C8H16HgMnN12S8 (I-4): theory against experiment

Volume. Calculations give 13.08 Å³/atom with r2SCAN+rVV10. Experiment gives 13.79 Å³/atom (293 K, diffraction).